DFT results

Sc$_3$In$_2$GaN$_6$ (space group P3m1); r2SCAN meta-GGA; volume: 14.3 Å³/atom
V3Mo3Au2 (space group R32); PET-OMat-S (machine-learned potential); volume: 15.2 Å³/atom
Cu2Sb-type MnAlGe (space group P4/nmm), at 10 GPa; r2SCAN meta-GGA; volume: 13.8 Å³/atom [measured: MnAlGe (P4/nmm) at ambient pressure: volume = 15.15 Å³/atom (diffraction)]
W$_3$VCN (space group Imm2), biaxial ε$_∥$ = -3%, (010) plane; PET-MAD-S 1.6 (machine-learned potential); volume: 11.3 Å³/atom
ordered Sn$_{0.125}$Si$_{0.875}$ (space group Cm), biaxial ε$_∥$ = -0.8%, (001) plane; GGA-PBEsol; volume: 21.3 Å³/atom
BaAg2SnS4 (space group I222), -1.2% uniaxial strain along [010]; GGA-PBEsol; volume: 24.1 Å³/atom [measured: unstrained BaAg2SnS4 (I222): volume = 24.78 Å³/atom (diffraction)]
Mg$_2$Sc$_2$Ag$_3$ (space group R-3m); r2SCAN meta-GGA; volume: 20.5 Å³/atom
Ga$_7$AlN$_5$As$_3$ (space group P3m1), biaxial ε$_∥$ = -3%, (0001) plane; SOGGA; volume: 14.2 Å³/atom
ordered PbS$_{0.6}$Se$_{0.4}$ (space group R-3m); PBEsol0; volume: 26.7 Å³/atom
MgRh$_5$ (space group P-62m), biaxial ε$_∥$ = +2%, (0001) plane; GGA-PBEsol; volume: 14.2 Å³/atom
LiMg$_3$La$_2$Pd$_4$ (space group C222); GGA-PBEsol; volume: 20.4 Å³/atom
ordered Ba$_{0.25}$Sr$_{0.75}$O (space group Pm-3m), biaxial ε$_∥$ = +1%, (001) plane; LDA+SOC; volume: 17.5 Å³/atom
Ti$_3$C$_2$ (space group R3m); GGA-PBEsol; volume: 11.8 Å³/atom
Sr2Au4ZnAgAl4 (space group C2/m); GGA-PBEsol; volume: 20.5 Å³/atom
PtPd$_2$ (space group P-3m1); GGA-PBEsol; volume: 14.7 Å³/atom
BaPd$_2$Cu$_3$ (space group P6/mmm); HSE06 hybrid DFT; volume: 18.1 Å³/atom